Computed values

crystal, space group, case, functional, remark, calculated electronic band gap [eV], lab value
Cd5 S1 Se2 Te2, "Imm2, orthorhombic", -, GGA-PBEsol, -, 0.0, -
Cd1 O6 Pt1 Sr3, "R-3c, rhombohedral", on the lattice of Sr3MgPtO6, HSE06@PBE, -, 3.9, -
Cd1 S2 Zn1, "P3m1, trigonal", +4.5% biaxial strain in the (0001) plane, HSE06@PBE, -, 2.1, -
Ag1 Cs2 I6 In1, "Fm-3m, cubic", -, HSE06 hybrid DFT, -, 0.2, -
ZnGa2Se4, Ama2, -1% biaxial strain in the (001) plane, HSE06@PBE, -, 1.8, "unstrained ZnGa2Se4 (phase not stated): band gap = 2.2 eV (298 K, approximate)"
Ba1 O2, "I4/mmm, tetragonal", on the lattice of SrO2, GW (G₀W₀@PBE), -, 4.2, -
S3 Se1 Sn2, "P21/m, monoclinic", "-2.25% biaxial strain in the (001) plane, other dimensions held", PBE0@PBE, -, 2.1, -
Hf3 Se8 Zr1, "P-42m, tetragonal", -, r2SCAN meta-GGA, -, 0.7, -
InSc2AlO6, R3, +0.5% biaxial strain in the (0001) plane, HSE06 hybrid DFT, -, 5.4, -
Cd1 In2 Se4, "Ama2, orthorhombic", -, HSEsol, -, 1.2, "Cd1 In2 Se4 (α): band gap = 1.51 eV (300 K, indirect, unpolarized, absorption)"
InGa2Sb3, P3m1, -, PBE0, "doubtful: the step to a band edge, which was taken from another method's bands, may not hold here", 0.6, -
Cr1 N2 Ti1, "P-3m1, trigonal", at 15 GPa, LAK, doubtful, 0.0, -
Ca2 N2 Zn1, "I4/mmm, tetragonal", -, GGA-PBEsol, -, 0.7, "band gap = 1.6 eV (crystalline Ca2 N2 Zn1, powder)"
O8 Ti3 Zr1, "Cmmm, orthorhombic", -2.4% biaxial strain in the (010) plane, PBEsol0, -, 4.2, -
Ga2 Se1 Te2, "R3m, rhombohedral", on the lattice of Sb2SeTe2, SCAN, -, 0.0, "unstrained Ga2 Se1 Te2 (defect zincblende, vacancies without long-range order, F-43m): band gap = 1.27 eV (optical transmission and reflectance)"
CuPt-ordered In2AsSb, -, +0.8% biaxial strain in the (11-20) plane, DFT-LDA, -, 0.0, "InAs0.50Sb0.50 (alloy, zinc blende, F-43m): band gap = 0.11 eV (film, 5 K, magneto-infrared transmission)"
alpha-Sn, "Fd-3m, cubic", at 1 GPa, PBEsol+SOC, -, 0.0, Sn (Fd-3m) at ambient pressure: band gap = 0 eV (at an unstated temperature)
Al1 As1 Ga2 P2, "P3m1, trigonal", at 2 GPa, GW (G₀W₀@PBE), -, 2.0, -
Al1 La1 O3, "P3m1, trigonal", -, GW (G₀W₀@PBE), -, 3.3, Al1 La1 O3 (amorphous): band gap = 5.6 eV
Mg1 Na1 O4 V1, "Cmcm, orthorhombic", -1% uniaxial strain along [001], GGA-PBEsol, -, 3.6, -
Ga1 In1 O3, "R3c, rhombohedral", -3% biaxial strain in the (0001) plane, AM05, -, 1.7, "unstrained Ga1 In1 O3 (β-Ga2O3 type, C2/m): band gap = 3.3 eV (approximate)"
wurtzite AlAs, "P63mc, hexagonal", -1.2% uniaxial strain along [11-20], GGA-PBEsol, -, 1.5, "unstrained AlAs (cubic, F-43m): band gap = 2.16 eV (indirect)"
wurtzite InAs, "P63mc, hexagonal", -, r2SCAN meta-GGA, doubtful: the gap is so narrow that the bands may be crossed or inverted, 0.1, "InAs (wurtzite, P63mc): band gap = 0.48 eV (nanostructure, 10 K, polarized photocurrent spectroscopy)"
cubic GaN, -, +0.75% biaxial strain in the (001) plane, DFT-LDA, -, 1.5, "unstrained GaN (cubic, F-43m): band gap = 3.3 eV"
Mg1 O5 Zn4, "Cm, monoclinic", -, HSE06@PBE, -, 2.9, "Mg0.2Zn0.8O (wurtzite, P63mc): band gap = 3.58 eV (film, 300 K, UV-Vis transmittance and reflectance)"
Al1 B3 N4, "Pmm2, orthorhombic", at 4 GPa, HSE06@PBE, -, 3.5, -
Ga2AlAs2Sb, Imm2, +2.25% uniaxial strain along [100], PBE0@PBE, -, 1.6, -
In1 Sc1 Te3, "P3m1, trigonal", -, r2SCAN+SOC, -, 0.4, -
rock-salt PbTe, Fm-3m, -, RPBE, -, 0.7, band gap = 0.31 eV (direct)
Fe2 O3, "R-3c, rhombohedral", +1% uniaxial strain along [11-20], GGA-PBE, -, 0.0, "unstrained Fe2 O3 (hematite, R-3c): band gap = 2.2 eV (direct)"
rhombohedral BaTiO3, R3m, -2% biaxial strain in the (0001) plane, HSE06 hybrid DFT, -, 3.9, BaTiO3 (P4mm): band gap = 3.3 eV (n-type)
Al1 B1 N2, "P-3m1, trigonal", -, HSE06@PBE, -, 3.4, -